First-principles data

## Mg₅Pt₆Al (Immm)
r2SCAN results
mean atomic volume: 15.2 A^3/atom

## Ca₅Au₄Mg (P4/mmm)
SevenNet-0 (machine-learned potential) results
mean atomic volume: 25.7 A^3/atom

## Pb₂SnS₃ (Pmmn), under biaxial strain of +0.5% in the (001) plane
r2SCAN results
mean atomic volume: 26.8 A^3/atom

## La2Mn3ZnSn4 (P-4m2)
SevenNet-l3i5 (machine-learned potential) results
remark: not the ground state
mean atomic volume: 23.5 A^3/atom

## Mg3Al2P4 (C2/c), at 1.5 GPa
SevenNet-0 (machine-learned potential) results
mean atomic volume: 19.6 A^3/atom

## Pd₂Co₃Pt₂Ni (I4̄m2), under biaxial strain of -0.75% in the (100) plane
r2SCAN results
mean atomic volume: 13.2 A^3/atom

## Hf₄NbC₄ (I4/m), under biaxial strain of -2% in the (001) plane
PET-MAD-S 1.6 (machine-learned potential) results
mean atomic volume: 13.0 A^3/atom

## ordered Mg₀.₅Cd₀.₅Te (P4/mmm)
HISS results
mean atomic volume: 27.1 A^3/atom

## Zn2In2GaGe (P1)
PET-OMAD-S (machine-learned potential) results
remark: doubtful
mean atomic volume: 19.5 A^3/atom

## YAB (YAl3B4O12) (R32)
PET-OMat-S (machine-learned potential) results
mean atomic volume: 9.2 A^3/atom
observed: volume 9.03 Å³/atom (diffraction)

## In₂CuMnS₄ (Pmm2)
MACE-MPA-0 (machine-learned potential) results
mean atomic volume: 23.2 A^3/atom

## cubic Nb₃Sn, +1.6% axial strain in the [001] direction
PBEsol results
mean atomic volume: 18.2 A^3/atom
observed: unstrained Nb3Sn (Pm-3n): volume 18.64 Å³/atom (diffraction)

## BiPTe₂S₄ (P1), pressure: 2 GPa
PBEsol results
mean atomic volume: 24.5 A^3/atom

## NaYSSe (R3m)
r2SCAN results
mean atomic volume: 24.0 A^3/atom

## HfNi₂Si₂ (I4/mmm), -0.75% axial strain in the [100] direction
PBEsol results
mean atomic volume: 13.2 A^3/atom

## TeAsI (C2/m)
sX-LDA results
mean atomic volume: 30.0 A^3/atom

## MgGa₂SiAs₄ (Fmm2)
PET-OMAD-S (machine-learned potential) results
mean atomic volume: 23.1 A^3/atom

## Nb₅B₆ (Cmmm), under biaxial strain of -1% in the (001) plane
PBEsol results
mean atomic volume: 10.5 A^3/atom

## Be3Zn3Se4Te2 (P3m1)
PET-OMAD-S (machine-learned potential) results
mean atomic volume: 21.4 A^3/atom

## TiPt3Au2 (Cmmm)
HSE06 results
mean atomic volume: 15.8 A^3/atom

## C16H11BrO (P21/c), at 3 GPa
r2SCAN+D3(BJ) results
remark: doubtful: the cell isn't fully relaxed
mean atomic volume: 8.8 A^3/atom
observed: C16H11BrO (P21/c) at ambient pressure: volume 10.64 Å³/atom (153 K, diffraction)

## SrIn (P6₃/mmc)
PBEsol results
mean atomic volume: 39.3 A^3/atom

## In₂Ga₃As₃Sb₂ (R3m), +0.75% axial strain in the [0001] direction
PET-OMat-S+D3(BJ) (machine-learned potential) results
mean atomic volume: 27.7 A^3/atom

## Sc₂Au₂Zn₃ (C2/m)
PET-MAD-S 1.6 (machine-learned potential) results
mean atomic volume: 17.5 A^3/atom